DFT results

DFT-r2SCAN run on tetragonal Al₃PAs₂ [I4̄m2], at 1 gigapascals finished: lowest optical phonon at the zone centre (negative if imaginary) = 99.17 cm⁻¹, mean lattice thermal conductivity at 300 K = 59.84 W/(m K), lattice thermal conductivity across the c axis at 300 K = 65.71 W/(m K), mean lattice thermal conductivity at 300 K with a single isotope of each element = 59.84 W/(m K)
DFT-HSE06 run on trigonal ordered Ga₀.₇₅Al₀.₂₅P₀.₅Sb₀.₅ [P3m1], [112̄0] axis strained by +2%, remaining dimensions unchanged finished: energy relative to the unstrained cell = 3.511 meV/atom, uniaxial stress, positive in tension = 2.263 GPa
DFT-PBEsol run on rhombohedral TaNbCuAl₃ [R3m], uniaxial strain ε = +2% along [11̄00] finished: lowest optical phonon at the zone centre (negative if imaginary) = 113.3 cm⁻¹
DFT-r2SCAN run on cubic MgTiIr₂ [Fm3̄m] finished: shear modulus (Hill average) = 124.9 GPa, Young's modulus (Hill average) = 314.2 GPa, elastic constant C11 = 371.5 GPa, elastic constant C12 = 139.2 GPa, elastic constant C44 = 131.1 GPa
GFN1-xTB (tight binding) run on ω-Nb, [11̄00] axis strained by +3%, remaining dimensions unchanged finished: energy relative to the unstrained cell = 5.461 meV/atom, uniaxial stress, positive in tension = 2.231 GPa
HISS run on alpha-Zr [P63/mmc] finished: volume = 23.7 Å³ per atom; vs measured: volume = 23.28 Å³/atom (diffraction)
DFT-PBEsol run on wurtzite ZnTe [P6₃mc] finished: volume = 27.9 Å³ per atom; vs measured: volume = 27.59 Å³/atom (diffraction)
MACE-MPA-0 (machine-learned potential) run on NbCu2Al [P4mm] finished: volume = 14.1 Å³ per atom
DFT-HSE06 run on GdOF [P4/nmm] (remark: without LO-TO splitting) finished: highest zone-center phonon = 535 cm⁻¹
DFT (LDA) run on KRbH2F4 [I422], at 8 GPa finished: static dielectric constant = 4.8
LAK run on chalcopyrite ZnSnP2 [I-42d] finished: computed band gap = 1.76 eV; vs measured: band gap = 1.45 eV (chalcopyrite)
DFT-r2SCAN run on orthorhombic Ca₂ZnNi₂ [Immm], -0.8% isotropic strain within the (100) plane finished: density of states within about 0.2 eV of the Fermi level = 0.495 states/eV per atom, energy relative to the unstrained cell = 0.666 meV/atom, mean in-plane stress, positive in tension = -0.754 GPa